Computed values

AM05 gives Hg3 S8 Zn5 [P3m1] an atomic volume of 21.9 A^3/atom.
PBEsol gives ZrSi3O8 [Cmmm] an atomic volume of 9.0 A^3/atom.
Stillinger-Weber (force field) predicts that ZnHg3Se4 [P-43m] has an atomic volume of 26.7 A^3/atom.
PBEsol gives MgSiP2 (magnesium silicon phosphide) [R-3m] an atomic volume of 16.6 A^3/atom. Experimentally, MgSiP2 (I-42d) has a volume of 20.65 Å³/atom (diffraction).